Calculated properties

Lu4Ti2MgZnN2 [I4/mmm]; PBEsol; ΔHf -0.8 eV/atom
Ti2CSi MAX phase; HSE06 (remark: without LO-TO splitting); highest Γ-point phonon frequency 658 cm-1
Cd3ZnSe4 [R3m], at 4 GPa; r2SCAN; frequency of the lowest Γ-point optical mode (negative values denote imaginary frequencies) 20.28 cm-1
MgGa2Se2Te2 [C2], +1% biaxial strain in the (100) plane; PBEsol; total (electronic + ionic) dielectric constant 11
MgScS2 [R-3m]; HSE06 (remark: without LO-TO splitting); highest Γ-point phonon frequency 314 cm-1
manganese thiogallate [P-3m1]; rVV10 (remark: not the ground state; without LO-TO splitting); highest Γ-point phonon frequency 383 cm-1
Hf2SnS2Se4 [P3m1], +1.5% biaxial strain in the (0001) plane; optB88-vdW; mean atomic volume 25 Å3/atom
GaB3Sb2As2 [Cm]; r2SCAN0 (remark: doubtful); calculated minimum direct energy gap 1.347 eV
Tl2CdZnF6 [Fm-3m], on the lattice of Cs2CdZnF6; r2SCAN (remark: without LO-TO splitting); highest Γ-point phonon frequency 452 cm-1
ZnAlGaSe2STe [P1]; PET-MAD-S 1.6 (machine-learned potential); frequency of the lowest Γ-point optical mode (negative values denote imaginary frequencies) 77.99 cm-1
Ti2B [R3m]; r2SCAN; phonon-induced electrical resistivity parallel to the basal plane at 300 K 50.81 μΩ-cm; phonon resistivity ρph parallel to c at T = 300 K 271.4 μΩ-cm; λep 0.705; electron mean free path at 300 K 3.101 nm
Ga2Al4P3N3 [P3m1]; r2SCAN; theoretical density 3.510 g/cm^3; average distance from each atom to its closest neighbor 2.060 Å; unit-cell parameter a 3.476 Å; cell parameter along the c axis 17.28 Å; average N-site bond length (4 nearest neighbors) 2.029 Å
Al3GaC2O2 [Fmm2], +1.6% uniaxial strain along [010]; LDA; energy difference ΔE with respect to the unstrained lattice 2.004 meV/atom; longitudinal stress in uniaxial tension (+) or compression (−) 3.587 GPa
In2PbBr6 [R3]; rVV10; mean atomic volume 36 Å3/atom
2H-NbS2 [P63/mmc], +3% uniaxial strain along [11-20]; rVV10 (remark: without LO-TO splitting); highest Γ-point phonon frequency 376 cm-1 [expt.: unstrained NbS2 (3-layer polytype, R3m): highest zone-centre phonon 450 cm⁻¹ (Raman spectroscopy)]
SrRu2O6 [P-31m]; rev-vdW-DF2; mean atomic volume 14 Å3/atom
Cs2BaPtO4 [I-4m2]; MACE-MPA-0 (machine-learned potential); ΔHf -1.5 eV/atom
potassium azide [R-3m]; PET-MAD-S 1.6 (machine-learned potential); C44 4.23 GPa; νH 0.341; vL (polycrystal) 4.036 km/s; vt (polycrystal) 1.985 km/s; θD from elastic constants 242.1 K
Ni3Al2Si [P4/mmm]; r2SCAN; frequency of the lowest Γ-point optical mode (negative values denote imaginary frequencies) 129.6 cm-1
Hf6N2O [P-31m], at 2.5 GPa; r2SCAN; unit-cell parameter a 5.551 Å; cell parameter along the c axis 5.089 Å; theoretical density 13.64 g/cm^3; average distance from each atom to its closest neighbor 2.234 Å; smallest first-neighbour distance of hafnium 2.230 Å; maximum first-shell bond length around hafnium 2.267 Å
ScAlN2 [R3m]; GLLB-SC (remark: doubtful); hole conductivity effective mass (directional harmonic mean) 2.293 mₑ
GaB4N4Sb [Imm2]; HISS; mean atomic volume 9 Å3/atom
Hf3Ni2Cu [P4/mmm]; MS-PBEl; mean atomic volume 16 Å3/atom
Cd2HgAsI3 [Pm]; PET-OMAD-S (machine-learned potential); compression modulus 15 GPa